hybrid DFT (HSE06) predicts that Ag2Ga2S3Te in C2 has a calculated smallest direct gap of 1.902 eV. hybrid DFT (HSE06) gives Zr2TiO in C2/c a volume of 16.4 Å³/atom. DFT-PBEsol gives tetragonal GaBa2 in I4/mcm an energy of formation of -0.22 eV/atom. DFT (r2SCAN) gives trigonal PbCsO6I in P312 (at 5 GPa) a change in volume of -9.667 %. DFT-PBEsol predicts that tetragonal Ta4N3 in I4/mmm (uniaxially strained by +2.4% along [001], zero transverse strain) has a lowest optical phonon at the zone centre (negative if imaginary) of -42.37 cm⁻¹. WC predicts that tetragonal Cu2BeGeSe4 in I-42m (remark: doubtful: it includes the strain energy of another functional's geometry) has an energy of formation of -0.35 eV/atom. hybrid DFT (HSE06) predicts that monoclinic GaAl in Cm has an energy of formation of 0.12 eV/atom. TPSS gives orthorhombic AgLaOS in Cmme (remark: doubtful: it includes the strain energy of another functional's geometry) an energy of formation of -2.02 eV/atom. MACE-MPA-0 (machine-learned potential) gives CaNb2O6 in C2/m (remark: without LO-TO splitting) a top optical phonon of 814 cm-1. Experimentally, CaNb2O6 (Pbcn) has a highest zone-centre phonon of 904 cm⁻¹ (powder, FT-Raman at room temperature). SevenNet-l3i5 (machine-learned potential) gives monoclinic Cs5HF4 in C2/m an energy of formation of -2.16 eV/atom. DFT-PBEsol predicts that rhombohedral Ga2CO in R-3m has a shear modulus (Hill average) of 69.20 GPa, a Young's modulus (Hill average) of 183.1 GPa, an elastic constant C11 of 287.3 GPa, an elastic constant C12 of 154.7 GPa, an elastic constant C13 of 79.55 GPa and an elastic constant C33 of 348.5 GPa. r2SCAN+D3(BJ) predicts that trigonal As2Se3 in P-3m1 (remark: without LO-TO splitting) has a top optical phonon of 262 cm-1. DFT-PBEsol gives hexagonal Nb4VN5 in P-6m2 a density of states within about 0.2 eV of the Fermi level of 0.145 states/eV per atom, a shear modulus (Hill average) of 226.7 GPa, a Young's modulus (Hill average) of 555.5 GPa, an elastic constant C11 of 597.7 GPa, an elastic constant C12 of 217.6 GPa and an elastic constant C13 of 149.3 GPa. GAM predicts that tetragonal SnPt2AgSr in I-4m2 has a density of states within about 0.2 eV of the Fermi level of 0.445 states/eV per atom. DFT (r2SCAN) gives Ta2NbAsSb2 in Amm2 a lowest optical phonon at the zone centre (negative if imaginary) of 96.40 cm⁻¹. mTASK predicts that KNaZnTe2 in I-4m2 has a calculated band gap of 2.55 eV. Stillinger-Weber (force field) predicts that orthorhombic Zn5S3Te2 in Imm2 has a lowest optical phonon at the zone centre (negative if imaginary) of 69.85 cm⁻¹. DFT-PBEsol predicts that tetragonal BeMgGe2P4 in I-4 (-2% biaxial strain parallel to (110)) (remark: without LO-TO splitting) has a top optical phonon of 552 cm-1. hybrid DFT (HSE06) gives CsRbLi4BiSb in Pmm2 (at 2 GPa) a lattice constant a of 4.718 Å, a lattice constant b of 7.265 Å, a lattice constant c of 6.655 Å, a density of 4.199 g/cm³, a mean distance to the nearest neighbour of 2.931 Å and a shortest distance from Rb to its first shell of neighbours of 3.469 Å. DFT (r2SCAN) gives Al2S3 in R-3 (remark: without LO-TO splitting) a top optical phonon of 456 cm-1. DFT-PBEsol gives D022 TaNi3 in I4/mmm (-3.6% biaxial strain in the (001) plane) a lowest optical phonon at the zone centre (negative if imaginary) of 152.5 cm⁻¹. MACE-MPA-0 (machine-learned potential) predicts that CaAuSi2 in P63/mmc has a volume of 20.2 Å³/atom. DFT-PBEsol gives polar orthorhombic ZrO2 a volume of 11.2 Å³/atom. Measurements on ZrO2 (Pca21) find a volume of 11.28 Å³/atom (diffraction). GAM gives trigonal TiSi3C4 in P3m1 (uniaxial strain ∥ [1-100]: +1.6%) an energy relative to the unstrained cell of 3.199 meV/atom and a uniaxial stress, positive in tension of 6.138 GPa.